Calculated properties

| Compound | Space group | Case | expt. | Method | Remark | Average volume per atom [A^3/atom] |
|---|---|---|---|---|---|---|
| Cs2ZnH4 | I4/mmm, #139 | - | - | r2SCAN meta-GGA | - | 18.4 |
| Li2BaTiO4 | I-42m, #121 | - | - | sX-LDA | - | 12.3 |
| Y3Ag2Al | P4/mmm, #123 | - | - | SevenNet-l3i5 (machine-learned potential) | - | 24.1 |
| VRh2Pt | Ama2, #40 | - | - | GGA-PBEsol | - | 13.6 |
| CdHgZn2Se4 | P3m1, #156 | at 2 GPa | - | GGA-PBEsol | - | 24.5 |
| NbMoRh2Pt2Zn2 | C222, #21 | - | - | GGA-PBEsol | - | 14.4 |
| tetragonal LaVO4 | - | - | LaVO4 (P21/c): volume 13.91 Å³/atom (diffraction) | vdW-DF-cx | - | 15.2 |
| β-HfMo2O8 | - | +3% uniaxial strain along [100] | - | r2SCAN meta-GGA | - | 12.9 |
| VWTaO6 | P42nm, #102 | - | - | GGA-PBEsol | not the ground state; doubtful | 10.9 |
| wurtzite-derived Mg2PN3 | - | -1% biaxial strain in the (100) plane | unstrained Mg2PN3 (Cmc21): volume 10.87 Å³/atom (diffraction) | r2SCAN meta-GGA | - | 10.6 |
| Sc2O2Se | P-3m1, #164 | - | - | GGA-PBEsol | - | 14.1 |
| Cd2Hg3STe4 | Cm | -1.6% uniaxial strain along [010] | - | DFT-LDA | - | 31.6 |